Calculated properties

1. ordered In₀.₅Ga₀.₅As(11-20) [P3m1, no. 156], 8.4 Å thick: PBE mean nearest-neighbour distance 2.517 angstrom, extent of the slab's atomic coordinates along the surface normal 7.051 angstrom, minimum nearest-neighbour distance 2.444 angstrom
2. MnVC₂(11-20) [P-6m2, no. 187], 4.0 Å thick: PBEsol (remark: doubtful) E_vac − EF 4.4 eV
3. ordered In₀.₅GaAl₀.₅O₃ [R3, no. 146]: AM05 heat of formation -2.0 eV per atom
4. ordered BaZr₀.₅Ti₀.₅O₃ [Fm-3m, no. 225]: SevenNet-0 (machine-learned potential) ΔH_mix relative to BaTiO₃ (Pm-3m) and BaZrO₃ (Pm-3m) -3.606 meV/atom
5. LaNiSi [I4₁md, no. 109], -1.5% biaxial strain in the (001) plane, indexed on the ordered cell: r2SCAN+rVV10 DOS within ~0.4 eV of EF 0.710 states/eV per atom
6. GaAs(1 1 0), 16.0 Å thick: revPBE IP 4.8 eV [experimental value: ionisation energy = 5.47 eV ((110) face)]
7. D022 NbPd₃(1 0 0) [I4/mmm, no. 139], 3.9 Å thick: SevenNet-0 (machine-learned potential) surface energy σ 1.4 J m⁻²
8. Hf₃ZrCN₃ [R3m, no. 160], neutral Zr-on-Hf antisite defect (site 3 of 3), 32-atom simulation cell, with respect to the elemental phases: PET-OMat-S (machine-learned potential) formation enthalpy 0.1 eV
9. HfSSe [C2/m], sheet, 1 layer: rev-vdW-DF2 hole conductivity effective mass (directional harmonic mean) 0.191 mₑ
10. NiCo₂SiGe [P-6m2, no. 187]: vdW-DF (remark: doubtful: it includes the strain energy of another functional's geometry) heat of formation -0.1 eV per atom
11. In3Te4 [Fd-3m], neutral Te-on-In antisite (6-fold site), 28-atom cell: r2SCAN DOS within ~0.4 eV of EF 0.410 states/eV per atom
12. Sr₂MgWO₆(1 0 0) [I4/m, no. 87], 5.6 Å thick: PBEsol mean nearest-neighbour distance 1.951 angstrom, extent of the slab's atomic coordinates along the surface normal 5.145 angstrom, minimum nearest-neighbour distance 1.792 angstrom
13. ordered Zr₀.₇₅Ti₀.₂₅Se₂ [Pmm2, no. 25], two-dimensional structure, 2 monolayers: HSE03 (remark: doubtful: differences from other cells or methods may come from unequal k-meshes, smearings or other settings) computed Eg (direct) 1.126 eV
14. Pb2SnSe3 [I4/mmm], (100) surface, 8.6 Å film: r2SCAN CBM depth below vacuum 3.6 eV
15. ordered Hf₀.₂Zr₀.₈N [C2/m, no. 12]: MS2 DOS within ~0.4 eV of EF 0.308 states/eV per atom
16. K₂HgO₂(1 1 0) [I4/mmm, no. 139], 8.3 Å thick: PBEsol surface energy σ 0.2 J m⁻²
17. Mn₃Sn, (0001)-cut slab, ca. 8 Å thick, outermost manganese exchanged for titanium: PBE net magnetic moment μ 0.4 μB/atom
18. HgP₄(0 1 0) [P2₁/c, no. 14], 15.6 Å thick: PBEsol IP 4.9 eV
19. ZrSSe [P6₃mc, no. 186]: r2SCAN (remark: doubtful) DOS within ~0.2 eV of EF 0.084 states/eV per atom
20. TiN(0 0 1), 4.2 Å thick: LDA mean nearest-neighbour distance 2.026 angstrom, extent of the slab's atomic coordinates along the surface normal 2.136 angstrom, minimum nearest-neighbour distance 2.026 angstrom
21. FeNiB₂(1 0 0) [Pmn2₁, no. 31], 9.2 Å thick: LDA (remark: doubtful) DOS within ~0.2 eV of EF 0.554 states/eV per atom
22. CsCNS, (100)-cut slab, ca. 8 Å thick, outermost sulfur exchanged for tellurium: SCAN IP 5.4 eV
23. AlTaO₄(1 0 0) [C2/m, no. 12], 5.8 Å thick: HSE06@PBE computed Eg (direct) 6.344 eV
24. TlIn [R-3m, no. 166], Mg-for-In substitution, site fraction 1/16: PBE DOS within ~0.4 eV of EF 0.574 states/eV per atom
25. InGaAl₄P₄As₂ [C2, no. 5], neutral Ga interstitial, 48-atom simulation cell, with respect to the elemental phases: PBEsol (remark: doubtful) formation enthalpy 2.9 eV
26. ordered SnS₁.₅Se₀.₅ [Cm, no. 8], two-dimensional structure, number of layers: 1: r2SCAN+D3(BJ) cleavage energy 0.3 J m⁻²
27. Fe₃Al(1 1 0) [Fm-3m, no. 225], 6.1 Å thick: PBE net magnetic moment μ 1.8 μB/atom
28. LaNiPt₄ [Cmmm, no. 65]: r2SCAN (remark: doubtful: it includes the strain energy of another functional's geometry) ΔH_mix relative to LaNi₅ (P6/mmm) and LaPt₅ (P6/mmm) -47.95 meV/atom
29. rutile-type IrO₂(1 0 0), 9.0 Å thick: vdW-DF-cx DOS within ~0.2 eV of EF 0.714 states/eV per atom
30. ordered CdTe₀.₂₅S₀.₂₅Se₀.₅ [Cm, no. 8]: PBE computed Eg 0.3 eV
31. Ga₄Al₂P₅N [C2, no. 5], neutral Ga interstitial, 36-atom simulation cell, with respect to the elemental phases: PET-OMAD-S (machine-learned potential) formation enthalpy 2.4 eV
32. CaSn [Cmcm], (010) surface, 5.7 Å film: PBEsol surface energy σ 0.5 J m⁻²